HSE06 hybrid DFT predicts that Ga4Al2O9 in C2/m has a calculated direct band gap of 4.83 eV, a volumetric mass density of 5.24 g cm⁻³ and a ΔE vs. competing phases of 2 meV per atom.

HSE06 hybrid DFT predicts that spinel MgSc$_2$Se$_4$ in Fd$\bar{3}$m has a calculated direct band gap of 2.01 eV and a calculated fundamental gap including spin–orbit effects of 1.86 eV. Experimentally, MgSc2Se4 (Fd-3m) has an optical gap of 2.3 eV (a weak edge, below a stronger one near 2.8 eV, at 295 K, from a Tauc plot of absorption, on a powder) and a band gap of 2.3 eV (powder, optical absorption).